TiNi2Si2 (space group P4/mbm), on the lattice of MoNi2Si2 by HSE06 (remark: doubtful) => maximum spin magnetic moment on a single atom 0.239 μ_B
ordered Al0.75Ga0.25O (space group P1, no. 1), ε_[001] = -2.4%, uniaxial by r2SCAN+D3(BJ) => mean electronic dielectric constant ε∞ 3.869, static refractive index n(0) averaged over directions 1.967
intermetallic ZrCoZn (space group Cmcm, no. 63) by HISS => calculated band gap 0.00 eV
ordered HfS1.5Te0.5 (space group P3m1, no. 156) by HSE06+D3(BJ) => DOS within ~0.2 eV of EF 0.162 states/eV per atom, modulus of rigidity (Hill average) 29.70 GPa, VRH Young's modulus 71.84 GPa, C11 126.8 GPa, C12 21.44 GPa, C13 12.21 GPa
Ca2Se3 (space group I41md) by SOGGA => volume 23.4 A^3/atom
ZrPd2Zn (space group P63/mmc) by PBEsol => formation energy per atom -0.66 eV per atom
sodium silver chloride (NaAgCl2) (space group P-4m2, no. 115) by AFQMC => energy of cohesion 2.966 eV per atom
ordered PbS0.5Se0.25Te0.25 (space group Cm, no. 8) by PBEsol => volume 34.3 A^3/atom
AgAuBr2Cl2 (space group P-1), -4.5% biaxial strain in the (001) plane by GLLB-SC => calculated minimum direct band gap 1.036 eV
ordered MgSnP1.5As0.5 (space group C2, no. 5) by HSE06 => smallest first-neighbour distance of arsenic 2.597 Å, longest center-to-vertex distance in the As coordination polyhedron 2.618 Å
strontium mercury copper arsenide (SrHgCu2As2) (space group P-3m1, no. 164) by PET-OMat-S (machine-learned potential) => volume 20.5 A^3/atom
ordered Si3Sn0.5Ge1.5C (space group Fmm2, no. 42) by PBEsol => polycrystalline shear wave velocity 3.576 km s⁻¹, elastic-constant Debye temperature TD 448.3 K
intermetallic ZrIr2Zn (space group P4/mmm, no. 123), biaxially strained by +0.75% in the (110) plane by HSE06 (remark: without LO-TO splitting) => maximum zone-center phonon frequency (no LO-TO splitting) 220 cm^-1
intermetallic MnIr7 (space group Fm-3m, no. 225) by HSE06 (remark: not the ground state) => DOS within ~0.2 eV of EF 0.640 states/eV per atom, spin polarization near EF 8.76 %, maximum spin magnetic moment on a single atom 4.297 μ_B
Al3GaN4 (space group P-43m) by MS0 => volume 10.6 A^3/atom
LaAgOSe (space group P4/nmm), +2% uniaxial strain along [001] by vdW-DF2 => energy difference ΔE with respect to the unstrained lattice 1.457 meV/atom, uniaxial stress (+ tensile, − compressive) 1.095 GPa
Sc2PBi (space group P63/mmc, no. 194), at a pressure of 1.5 GPa by HISS => lowest zone-center optical phonon frequency (negative if imaginary) 63.69 cm^-1
LuAuOS (space group Cmme), on the lattice of LaAuOS by RS-DDH => calculated band gap 1.20 eV
intermetallic PtZn3 (space group Pmm2, no. 25) by LDA => lowest zone-center optical phonon frequency (negative if imaginary) 99.99 cm^-1
CuAl (space group Pm-3m), +2.4% biaxial strain in the (001) plane, other dimensions held by HSE06 (remark: without LO-TO splitting) => maximum zone-center phonon frequency (no LO-TO splitting) 217 cm^-1
ordered Cs0.5K0.5InCl3 (space group R3, no. 146) by r2SCAN+D3(BJ)-ATM => εs 10.6
barium copper chromium arsenide (BaCuCrAs2) (space group I-4m2, no. 119) by PBEsol => DOS within ~0.4 eV of EF 0.483 states/eV per atom, spin polarization near EF 73.67 %, maximum spin magnetic moment on a single atom 2.761 μ_B
ordered Al0.5Ga1.5PN (space group I4/mmm, no. 139) by PBEsol => DOS within ~0.4 eV of EF 0.333 states/eV per atom, highest Γ-point phonon frequency of the simulation cell 435.1 cm^-1
LiZnBiF6 (space group P3) by RPA@r2SCAN => formation energy per atom -2.58 eV per atom
lanthanum ruthenium silver carbide (La2RuAgC) (space group P4/mmm, no. 123) by SevenNet-0 (machine-learned potential) => modulus of rigidity (Hill average) 16.60 GPa, VRH Young's modulus 46.64 GPa, C11 110.3 GPa, C12 51.77 GPa, C13 55.06 GPa, C33 233.6 GPa
indium aluminum arsenide (In2AlAs3) (space group P-3m1, no. 164) by r2SCAN (remark: doubtful) => DOS within ~0.2 eV of EF 0.456 states/eV per atom
trigonal Se (space group P3121), -0.75% uniaxial strain along [1-100] by r2SCAN+rVV10 (remark: doubtful: it relaxed to a cell whose proportions differ from the given one's by over 8%) => volume 26.8 A^3/atom [measured: unstrained Se (P3221): volume = 27.10 Å³/atom (diffraction)]
Ba2SrSeO6 (space group Fm-3m) by PET-OMAD-S (machine-learned potential) => modulus of rigidity (Hill average) 56.46 GPa, VRH Young's modulus 145.2 GPa, Poisson's ratio (Voigt–Reuss–Hill average) 0.285, polycrystalline longitudinal sound velocity 5.529 km s⁻¹, polycrystalline shear wave velocity 3.030 km s⁻¹, elastic-constant Debye temperature TD 412.4 K
BaCO3 (space group R3m, no. 160), biaxially strained by +1% in the (0001) plane by rev-vdW-DF2 => volume 14.6 A^3/atom [measured: unstrained BaCO3 (Pnma): volume = 15.19 Å³/atom (diffraction)]
In7P6Sb (space group R3m, no. 160) by PET-OMAD-S (machine-learned potential) => C44 21.42 GPa, Poisson's ratio (Voigt–Reuss–Hill average) 0.314, empirical Vickers hardness estimate 3.849 GPa, polycrystalline longitudinal sound velocity 4.355 km s⁻¹, polycrystalline shear wave velocity 2.266 km s⁻¹, elastic-constant Debye temperature TD 253.1 K
Zn4BeSeTe4 (space group Imm2, no. 44) by PBEsol => lowest zone-center optical phonon frequency (negative if imaginary) 44.07 cm^-1, mean electronic dielectric constant ε∞ 8.456, static refractive index n(0) averaged over directions 2.908
palladium selenide (PdSe2) (space group Pa-3, no. 205) by OFR2 => volume 19.7 A^3/atom [measured: PdSe2 (Pbca): volume = 21.20 Å³/atom (diffraction)]